Calculated properties

We ran r2SCAN+rVV10 on Rb2PtTe2 in #71 and found that its ρ is 5.99 g/cm³, its formation energy ΔEcp relative to the most competing phases is -54 meV per atom and its energy of cohesion is 3.48 eV per atom.

We ran HSE06 hybrid DFT on CaHgB4O8 in #2 and found that its formation enthalpy is -2.34 eV per atom.

When RbIrPbH6 in #160 is calculated with at 0 K, r2SCAN, the largest clamped electro-optic coefficient is 26.91 pm/V, the clamped n³r along the optimal direction is 282.8 pm/V and the max. n³r^S/ε (ε parallel to the field) is 16.94 pm/V.

When sphene (CaTiSiO5) in #15 is calculated with HSE06 hybrid DFT, the computed energy gap is 4.72 eV.

When valentinite (Sb2O3) is calculated with HSE06+D3, the formation enthalpy is -1.30 eV per atom. In experiments on it, the formation enthalpy is -1417 kJ/mol for Sb4O6 (orthorhombic, single crystal, 298 K).

When CaHI in #129 is calculated with a calculation of effective masses (r2SCAN on HSE06+D3's structure, without spin-orbit coupling), the minimum eigenvalue of the hole effective-mass tensor is 0.30 m_e, the maximum eigenvalue of the hole effective-mass tensor is 1.79 m_e, the vertical energy spacing from the valence band edge to the next band below is 0.58 eV, the minimum interband spacing to the next-higher band over near-edge electron states is 0.00 eV and the minimum splitting between the top two valence bands near the VBM is 0.48 eV.

We ran r2SCAN, harmonic on RhIrCuSn in #216 (element: Sn) and found that its square root of the one-axis MSD of tin atoms at 298 K calculated with the r²SCAN functional is 0.068 Å.

We ran r2SCAN+rVV10 on Cs2NaBP2 in #12 and found that its net spin moment is 0.00 Bohr magnetons per atom.

We ran r2SCAN meta-GGA on ThVN3 in #46 (remark: without LO-TO splitting) and found that its highest optical phonon frequency at Γ is 891 cm-1.

When NbFeP in #62 is calculated with r2SCAN, from the Fermi surface, the mean plasma frequency is 1.81 eV.

When ZnAs2 in Pna21 is calculated with r2SCAN+D4, the atomic volume is 23.0 Å³/atom. As measured, ZnAs2 (P21/c) has a volume of 23.29 Å³/atom (diffraction).

When Sc2AlGe in #225 (wavelength: 250, thickness: 10) is calculated with PBEsol, for the best-conducting or the mean polarisation, the lowest plasmon excitation energy (polarization-averaged or polarized along the best-conducting direction) is 14.86 eV.

We ran r2SCAN+rVV10 on TlSe-type TlInSe2 and found that its larger of the average electron and hole effective masses is 0.48 m_e.

When LiBO2 in #26 is calculated with HSE06 hybrid DFT, the atomic volume is 7.1 Å³/atom. As measured, LiBO2 (P21/c) has a volume of 9.26 Å³/atom (diffraction).

We ran r2SCAN+rVV10 on CaSnS2 in I41/amd and found that its atomic volume is 23.7 Å³/atom.

We ran GW (G0W0@r2SCAN) on vacancy-ordered double perovskite Cs2TeCl6 in Fm-3m (start: r²SCAN) and found that its computed energy gap is 4.43 eV. When it is measured, the optical gap is 3.15 eV (powder, 300 K, UV-vis absorption).